Simulation summary

Formula & System & Method & Result & experiment \\
\hline
orthorhombic zinc silicon nitride & on the r2SCAN structure & evGW0 & calculated E_g (direct) 5.80 eV & - \\
demicheleite-(I) (bismuth thioiodide) & - & PBEsol & cell volume per atom 29.9 A^3/atom & volume = 29.62 Å³/atom (diffraction) \\